We ran DFT (LDA) on SeS (space group P1) (+3% (001) biaxial strain, out-of-plane dimension fixed) (remark: doubtful) and found that its directionally averaged hole effective mass (harmonic mean) is 0.992 mₑ.

When Mg₂Zn₅Se₂Te₅ (space group R3m) (fixed Mg₂Cd₅Se₂Te₅ cell) is calculated with DFT (r2SCAN), the directionally averaged hole effective mass (harmonic mean) is 0.296 mₑ.

When AlO (space group Imm2) (-3% (010) biaxial strain, out-of-plane dimension fixed) is calculated with LAK, the directionally averaged hole effective mass (harmonic mean) is 1.254 mₑ, the E_strain is 28.34 meV per atom and the ⟨σ∥⟩ (tension positive) is -10.47 GPa.

When C₉H₃Cl₂NO₂S (space group C2/c) is calculated with HSE06+D3(BJ) (remark: doubtful), the directionally averaged hole effective mass (harmonic mean) is 6.768 mₑ.

We ran optB88-vdW on WMo₃S₆Se₂ (space group Imm2) and found that its directionally averaged hole effective mass (harmonic mean) is 0.793 mₑ.

When SrSnZr₂O₆ (space group R3) is calculated with DFT (PBEsol), the directionally averaged hole effective mass (harmonic mean) is 1.473 mₑ.

We ran rVV10 on CH₄ (space group I4̄3m) (at p = 0.5 GPa) (remark: doubtful: two programs disagree under rVV10) and found that its directionally averaged hole effective mass (harmonic mean) is 1.715 mₑ.

We ran DFT (r2SCAN) on NaRb₂Ag₃BiSb (space group R3m) and found that its directionally averaged hole effective mass (harmonic mean) is 1.201 mₑ.

We ran r2SCAN+D3(BJ)-ATM on C₂HgN₂Se₂ (space group P2₁/c) and found that its directionally averaged hole effective mass (harmonic mean) is 1.240 mₑ.

We ran DFT (r2SCAN) on BeMnTe₂ (space group I4̄2d) and found that its directionally averaged hole effective mass (harmonic mean) is 0.556 mₑ, its maximum site-projected spin moment is 4.329 μB and its median energy of optical transitions is 5.146 eV.

When InSb₃STe₅ (space group Cm) is calculated with BEEF-vdW (remark: doubtful), the directionally averaged hole effective mass (harmonic mean) is 0.319 mₑ.

When a two-dimensional crystal of Mo₂S₂SeTe is calculated with MGGAC (remark: doubtful), the directionally averaged hole effective mass (harmonic mean) is 0.665 mₑ.

We ran GLLB-SC on Sb₂Si₃S₉ (space group P6₃/m) and found that its directionally averaged hole effective mass (harmonic mean) is 3.077 mₑ.

We ran mBEEF on Fr3CsBrCl3 (space group Amm2) (remark: doubtful) and found that its directionally averaged hole effective mass (harmonic mean) is 2.320 mₑ.

When NaUO3 (space group Pm-3m) is calculated with PBEsol+U, the directionally averaged hole effective mass (harmonic mean) is 0.705 mₑ and the maximum site-projected spin moment is 1.076 μB. In the lab, NaUO3 (Pnma) shows an ordered moment of 0.2 μB (for U, roughly, at a low temperature, by neutron diffraction, on a powder).

When Ba₂Si₃O₈ (space group P2₁) (+1.5% (001) biaxial strain, out-of-plane dimension fixed) is calculated with DFT (r2SCAN) (remark: doubtful), the directionally averaged hole effective mass (harmonic mean) is 5.627 mₑ.

When C₂₈H₃₂CdO₉ (space group C2) (at p = 1.5 GPa) is calculated with HSE06+D3(BJ) (remark: doubtful), the directionally averaged hole effective mass (harmonic mean) is 7.471 mₑ.

When In₃Ga₅Se₅S₃ (space group P3m1) (at p = 2 GPa) is calculated with rev-vdW-DF2, the directionally averaged hole effective mass (harmonic mean) is 0.189 mₑ.

We ran DFT (PBEsol) on Tl2SnCl6 (space group Fm-3m) (remark: doubtful) and found that its directionally averaged hole effective mass (harmonic mean) is 1.443 mₑ.

When alpha-CF₄ (space group C2/c) (at p = 4 GPa) is calculated with r2SCAN+D4 (remark: doubtful), the directionally averaged hole effective mass (harmonic mean) is 7.721 mₑ.

When Pb₃STeSe (space group C2/m) is calculated with DFT (r2SCAN) (remark: doubtful), the directionally averaged hole effective mass (harmonic mean) is 0.145 mₑ.

We ran TASK on CaAl₂Po₄ (space group I422) and found that its directionally averaged hole effective mass (harmonic mean) is 0.253 mₑ.

When C₁₂H₈AgN₅O₃ (space group C2) is calculated with vdW-DF, the directionally averaged hole effective mass (harmonic mean) is 3.863 mₑ.

We ran DFT (PBEsol) on ilmenite-type MgGeO3 (space group R-3) and found that its directionally averaged hole effective mass (harmonic mean) is 1.959 mₑ.

We ran r2SCAN+D3(BJ) on C₂N₂O₆S₂ (space group C2/c) (at p = 3 GPa) (remark: doubtful) and found that its directionally averaged hole effective mass (harmonic mean) is 6.084 mₑ.

We ran DFT (PBEsol) on In₄B₃P₇ (space group Imm2) (remark: doubtful: the gap is so narrow that the bands may be inverted) and found that its directionally averaged hole effective mass (harmonic mean) is 0.183 mₑ.

We ran OFR2 on Li₂SrCrO₄ (space group I4̄2m) (remark: doubtful) and found that its directionally averaged hole effective mass (harmonic mean) is 5.231 mₑ.

When C₂H₃AgClN (space group P2₁/m) (at p = 1.5 GPa) is calculated with r2SCAN+D3(BJ), the directionally averaged hole effective mass (harmonic mean) is 1.985 mₑ.

We ran rSCAN on wurtzite BP (applied [11̄00]–[112̄0] shear of +6.75%) and found that its directionally averaged hole effective mass (harmonic mean) is 0.340 mₑ, its E_strain is 30.85 meV per atom and its τ_shear is 12.58 GPa.

We ran PBEsol+D3(BJ) on BaSrCa₂S₈ (space group P422) and found that its directionally averaged hole effective mass (harmonic mean) is 0.480 mₑ.

When GeTi₄C₄Sn (space group I4̄) is calculated with DFT (PBEsol) (remark: doubtful), the directionally averaged hole effective mass (harmonic mean) is 0.512 mₑ.

When C₁₄H₁₀ (space group P2₁) (at p = 1 GPa) is calculated with r2SCAN+D3(BJ), the directionally averaged hole effective mass (harmonic mean) is 1.818 mₑ.